DFT results

crystal, symmetry, case, observed, functional, remark, result
In2Al2PBi3, Pmm2, -, -, PET-MAD-S 1.6 (machine-learned potential), -, lowest zone-centre optic mode frequency (negative when imaginary) 33.55 cm⁻¹
MoCo2, Fd-3m, -, -, LDA (VWN), -, net magnetic moment μ 0.41 μB per atom
La2CdGe, Amm2, in the La2CdSi lattice, -, DFT (PBE), -, calculated bandgap 0.00 eV
PbHgTe2, P3m1, -, -, HSE06 hybrid DFT, "doubtful: the step to a band edge, which was taken from another method's bands, may not hold here", calculated bandgap 0.83 eV
Ba2SrPbO, P4/mmm, biaxially strained by +1.2% in the (001) plane, -, PET-MAD-S 1.6 (machine-learned potential), without LO-TO splitting, highest optical phonon frequency at Γ 200 cm⁻¹
LaBiAl2O6, R32, -, -, HSE06@PBE, -, calculated bandgap 3.87 eV
CaNb2O6, P4_2/mnm, "under biaxial strain of -3.6% in the (001) plane, other dimensions fixed", -, r2SCAN meta-GGA, -, calculated bandgap 2.73 eV
Hf3N4, I-43d, -, "Hf3N4 (cubic (c-Hf3N4), I-43d): band gap = 1.8 eV", DFT (PBE), -, calculated Eg^dir 1.948 eV
Co3Fe, Pm-3m, -, -, DFT (PBE), -, Debye temperature from elastic constants 470.4 K
anatase TiO2, -, -, "smallest direct gap = 3.98 eV (anatase, experiment quoted from earlier work)", GW (G0W0@PBE), -, calculated Eg^dir 3.954 eV
SnSi3, R3m, +3% uniaxial strain along [0001], -, DFT (PBEsol), -, average volume per atom 23.7 A^3/atom
ScInN2, P4/mmm, +3.6% uniaxial strain along [110], -, DFT (PBE), -, average volume per atom 12.4 A^3/atom
YIn2N3, P-3m1, -, -, r2SCAN+rVV10, -, shear modulus (VRH average) 100.3 GPa; aggregate Young's modulus Y (VRH) 254.0 GPa; elastic stiffness c11 341.7 GPa; elastic stiffness c12 113.5 GPa; elastic stiffness c13 96.79 GPa
Zr3Sn, Fm-3m, "+4.5% uniaxial strain along [111], other dimensions held", -, DFT (PBEsol), -, ⟨dNN⟩ 3.037 Å; d_min(Sn–first shell) 3.054 Å; d_max from Sn to its first coordination shell 3.130 Å
MoFe2B4, Immm, +1.5% biaxial strain in the (100) plane, -, DFT (PBE), -, net magnetic moment μ 0.21 μB per atom
TaC, F-43m, -, TaC (Fm-3m): bulk modulus = 344 GPa (room-temperature experiment of Brown et al. 1966), r2SCAN meta-GGA, -, bulk elastic modulus 237 GPa
beta-TaNO, P2_1/c, [100] axis strained uniaxially by -0.75%, -, PET-MAD-S 1.6 (machine-learned potential), -, strain energy 0.664 meV per atom; uniaxial stress σ (positive in tension) -2.617 GPa
MgZn5O6, Cm, biaxially strained by +2.4% in the (001) plane, -, DFT (PBE), -, d_max from Zn to its first coordination shell 2.030 Å; out-of-plane strain normal to (001) -2.364 %
CuO, P6_3mc, -, "CuO (tenorite, C2/c): density = 6.5 g/cm³ (mineral specific gravity)", DFT (PBEsol), -, density 5.996 g/cc; ⟨dNN⟩ 1.898 Å; length of lattice vector a 3.083 Å; c-axis length 5.351 Å; average distance from the Cu site to its 4 nearest neighbors 1.931 Å
YScGaN3, P3m1, -, -, DFT (PBEsol), -, bulk elastic modulus 195 GPa
Na6Cl5I, Cmmm, biaxially strained by +1.5% in the (001) plane, -, DFT (PBEsol), -, d_max from I to its first coordination shell 3.104 Å; out-of-plane strain normal to (001) -0.606 %
Zn4S2SeTe, Pmm2, biaxially strained by -1% in the (010) plane, -, TPSS, -, strain energy 3.641 meV per atom; mean in-plane stress (negative in compression) -1.171 GPa
cubic RbPbBr3, -, -, -, DFT (PBE), -, average volume per atom 42.9 A^3/atom
Ba2TiSnO6, Fm-3m, at 6 GPa, -, GW (G0W0@PBE), -, calculated Eg^dir 4.954 eV
Ca2TiSnO6, P4/mmm, -, -, HSE06 hybrid DFT, -, calculated bandgap 3.37 eV
NaAs, P4/mmm, -, -, DFT (PBEsol), -, density 4.113 g/cc; ⟨dNN⟩ 2.964 Å; length of lattice vector a 2.964 Å; c-axis length 4.499 Å; average distance from the As site to its 12 nearest neighbors 3.038 Å
La3FeAl2O9, P4/mmm, "under biaxial strain of +2.4% in the (001) plane, other dimensions fixed", -, DFT (PBEsol), doubtful, highest spin moment of any atom 2.122 μ_B
FeCoPtNi, Pmmm, "under biaxial strain of +1.6% in the (010) plane, other dimensions fixed", -, DFT-LDA, -, DOS within ~0.2 eV of EF 0.805 states/eV per atom; mean magnitude of the group velocity on the Fermi surface 3.416 10⁵ m/s; spin polarisation of the electronic states near the Fermi level -42.11 %; highest spin moment of any atom 2.781 μ_B
Sr2AlNbO6, P4/mmm, [100] axis strained uniaxially by +1.5%, -, DFT (PBEsol), -, strain energy 2.393 meV per atom; uniaxial stress σ (positive in tension) 4.330 GPa
MoCoSiGe, Pmm2, in the MoRuSiGe lattice, -, DFT (PBE), -, net magnetic moment μ 0.06 μB per atom
GeHf5N8, I-4, -, -, r2SCAN meta-GGA, without LO-TO splitting, highest optical phonon frequency at Γ 802 cm⁻¹
InGaO3, R3c, biaxially strained by +1.5% in the (0001) plane, "unstrained InGaO3 (β-Ga2O3 type, C2/m): band gap = 3.3 eV (approximate)", DFT (PBEsol), -, calculated bandgap 1.48 eV